| Crystal | Space group | Case | Method | Volume [Å3/atom] | experiment |
|---|---|---|---|---|---|
| lithium bismuth tantalum oxide (Li$_{2}$BiTaO$_{6}$) | Pc, no. 7 | - | r2SCAN+rVV10 | 10.9 | - |
| Ag3InF6 | R3 | - | r2SCAN+rVV10 | 14.3 | - |
| Ag$_{2}$Se$_{4}$SiSr | I222, no. 23 | - | r2SCAN+rVV10 | 24.6 | - |
| RhSbSe | P2$_{1}$3, no. 198 | - | r2SCAN+rVV10 | 19.9 | - |
| calcium platinum arsenide (CaPtAs) | I4$_{1}$md, no. 109 | - | DFT (r2SCAN) | 21.2 | - |
| Ag$_{23}$As$_{7}$HgO$_{32}$S | P1, no. 1 | - | hybrid DFT (HSE06) | 15.0 | - |
| zinc vanadium oxide (ZnV$_{2}$O$_{4}$) | I4$_{1}$/a, no. 88 | - | r2SCAN+U | 10.6 | ZnV2O4 (Fd-3m): volume = 10.62 Å³/atom (diffraction) |
| alpha-O$_{4}$Sr$_{2}$V | - | - | r2SCAN+U | 13.3 | volume = 13.22 Å³/atom (diffraction) |
| C$_{2}$KSb | Cmcm, no. 63 | - | DFT (r2SCAN) | 22.2 | - |
| calcium iron boride (CaFe$_{2}$B$_{4}$) | Immm, no. 71 | - | DFT (r2SCAN) | 10.2 | - |
| willemite (zinc silicate) | - | - | r2SCAN+rVV10 | 12.3 | volume = 12.42 Å³/atom (diffraction) |
| Rb2SnP2 | Ibam | - | DFT (r2SCAN) | 34.2 | - |
| W24N47Br | P1 | - | DFT (r2SCAN) | 20.2 | - |
| Mg2SnS4 | Pnma | - | DFT (r2SCAN) | 21.8 | - |
| Co2HfGe | P63/mmc | - | DFT (r2SCAN) | 14.2 | - |
| 2H-barium manganite | P6$_{3}$/mmc, no. 194 | - | r2SCAN+rVV10 | 13.3 | volume = 13.54 Å³/atom (diffraction) |
| potassium indium oxide (KInO$_{2}$) | R$\bar{3}$m, no. 166 | - | r2SCANh | 14.3 | - |
| strontium copper titanium oxide (SrCu$_{2}$TiO$_{4}$) | P$\bar{1}$, no. 2 | - | hybrid DFT (HSE06) | 14.1 | - |
| rock salt magnesium selenide | Fm$\bar{3}$m, no. 225 | - | DFT (LDA) | 19.6 | - |
| BaAu2O2 | I41/amd | - | DFT (r2SCAN) | 19.1 | - |
| Si2OTeF4 | Cmcm | - | r2SCAN+rVV10 | 17.5 | - |
| TiTa3S6 | P63/mcm | - | r2SCAN+rVV10 | 17.8 | - |
| GeO$_{4}$RbY | Pnma, no. 62 | NM calculation | r2SCAN+rVV10 | 15.8 | - |
| Na3SeS2 | P-62m | - | r2SCAN+rVV10 | 23.0 | - |